Computed values

Mg4Pd5Cu [P4/mmm, no. 123], silver replacing palladium (next to 4 Cu, 4 Mg and 6 Pd), 1 out of 20
functional: DFT (r2SCAN)
lattice parameter along the a axis: 3.176 Å
lattice parameter c: 15.07 Å
doped-site bond distance d_avg, averaged over the 14 nearest neighbours: 2.871 Å
change in average atomic volume: 0.559 %

In3Al2P2As3 [Imm2, no. 44]
functional: DFT (r2SCAN)
lattice parameter along the a axis: 4.130 Å
b lattice parameter: 4.140 Å
lattice parameter c: 29.30 Å

TiFeO4 [I-4m2, no. 119], ruthenium replacing iron, 1 out of 5
functional: DFT (r2SCAN)
remark: doubtful
density of states within about 0.4 eV of the Fermi energy: 0.117 states/eV per atom
spin polarisation near the Fermi level: 74.35 %
total spin magnetic moment of the cell: 14 μ_B
maximum spin magnetic moment on a single atom: 3.474 μ_B

InGa3Al2As6 [P1, no. 1], tin replacing arsenic (site 6 of 6), 1 out of 12
functional: rSCAN
remark: doubtful: it includes the strain energy of another functional's geometry
substitution energy E_sub: 2.39 eV

CsRbCd2Sb2 [P-3m1], Ge substituting for Sb, 1 in 8
functional: hybrid DFT (HSE06)
remark: doubtful: the run may have ended in a false, metastable or unconverged electronic or spin state
calculated largest energy gap near the Fermi level: 0.495 eV
calculated highest occupied to lowest unoccupied eigenvalue gap: 0.000 eV
total spin magnetic moment of the cell: 0.000 μ_B
maximum spin magnetic moment on a single atom: 0.000 μ_B

SrP4 [P21/c], neutral P vacancy (3-fold site), 30-atom cell
functional: DFT-PBEsol
total spin magnetic moment of the cell: 1 μ_B
maximum spin magnetic moment on a single atom: 0.181 μ_B

MnAgAl2 [P4/mmm], neutral Mn-on-Ag antisite, 32-atom cell
functional: DFT-PBEsol
density of states within about 0.4 eV of the Fermi energy: 0.499 states/eV per atom
spin polarisation near the Fermi level: -33.51 %
total spin magnetic moment of the cell: 17.94 μ_B
maximum spin magnetic moment on a single atom: 2.461 μ_B

Mg2Ir3Zn6 [C2/m, no. 12], (0 0 1)-oriented surface, 9.5 Å thick film
functional: hybrid DFT (HSE06)
remark: doubtful: it includes the strain energy of another functional's geometry
surface energy: 1.38 J m-2

ZrSnS3Se [Cm, no. 8], nanosheet, 1-layer
functional: HSE06+D3
calculated band-gap energy: 0.93 eV

HfZrCoSi2 [C2/m, no. 12], (0 1 0)-oriented surface, 5.8 Å thick film
functional: DFT (r2SCAN)
average nearest-neighbor distance ⟨d_NN⟩: 2.421 Å
separation of the film's two opposite outermost atomic planes: 4.082 Å
minimum atomic pair distance r_min: 2.130 Å

NiAl5 [P4/mmm, no. 123], (1 1 0)-oriented surface, 3.9 Å thick film
functional: HLE17
remark: doubtful
density of states within about 0.2 eV of the Fermi energy: 0.385 states/eV per atom

monoclinic V6C5 [C2/m]
functional: DFT (r2SCAN)
mean atomic volume: 9.7 A^3/atom
expt.: V6C5 (P3112): volume = 9.79 Å³/atom (diffraction)

Ba2Sr2ZnHgBi4 [Cm, no. 8]
functional: DFT (LDA)
remark: doubtful: it includes the strain energy of another functional's geometry
formation energy referenced to the Cmc21 phases of BaSrZnBi2 and BaSrHgBi2: 0.571 meV/atom

Y5PdAl4 [P4/mmm, no. 123]
functional: r2SCAN+SOC
remark: doubtful: it includes the strain energy of another functional's geometry
E_form: -0.55 eV atom⁻¹

AuSnSb [P2_13, no. 198]
functional: DFT-PBEsol
ν_H: 0.369
longitudinal wave speed c_L in a polycrystal: 3.390 km/s
v_t (polycrystal): 1.544 km/s
θ_D^el: 178.7 K

SrPd4In [F-43m], K substituting for Sr, 12.5% K
functional: DFT-PBEsol
density of states within about 0.4 eV of the Fermi energy: 0.456 states/eV per atom

cubic hafnium pyrovanadate [Pa-3, no. 205], scandium replacing hafnium, 1 out of 4
functional: DFT-PBEsol
total spin magnetic moment of the cell: 1 μ_B
maximum spin magnetic moment on a single atom: 0.067 μ_B

MoReS4 [Pm, no. 6], nanosheet, 1-layer
functional: rev-vdW-DF2
CBM effective mass: 1.19 m_e

Li4IrO5 [I4/m, no. 87]
functional: DFT-PBEsol
mean atomic volume: 8.5 A^3/atom

InGa2P3 [Pmn2_1, no. 31]
functional: PBEsol+D3(BJ)
calculated largest energy gap near the Fermi level: 1.078 eV
calculated highest occupied to lowest unoccupied eigenvalue gap: 1.078 eV

KLi2SbSe4 [I-42m, no. 121], (1 0 0)-oriented surface, 7.0 Å thick film
functional: DFT-PBEsol
surface energy: 0.24 J m-2

NbTe5 [Cmcm, no. 63], tantalum replacing niobium, 1 out of 6
functional: rVV10
substitution energy E_sub: 0.39 eV

Ni5Si2 [P2/m, no. 10], platinum replacing nickel (11-fold site), 1 out of 20
functional: DFT (r2SCAN)
density of states within about 0.4 eV of the Fermi energy: 0.569 states/eV per atom

Na2PtS2 [Cmc2_1, no. 36], (1 0 0)-oriented surface, 3.6 Å thick film
functional: r2SCAN+rVV10
electron affinity: 2.83 eV